* rhombohedral AlB6N4P3 in R3m, biaxial ε∥ = +1.5%, (0001) plane: r2SCAN volume 9.3 Å³/atom
* monoclinic Mg3RbKGeP4 in P2, uniaxial [001] strain of +1.2%: PET-MAD-S 1.6+D3(BJ) (machine-learned potential) volume 24.6 Å³/atom
* monoclinic barium strontium cadmium fluoride BaSrCd2F8 in Cm: r2SCAN volume 16.5 Å³/atom
* cubic inverse perovskite Sr3GeO: r2SCAN volume 25.7 Å³/atom; vs experiment: Sr3GeO (Pnma): volume 25.73 Å³/atom (diffraction)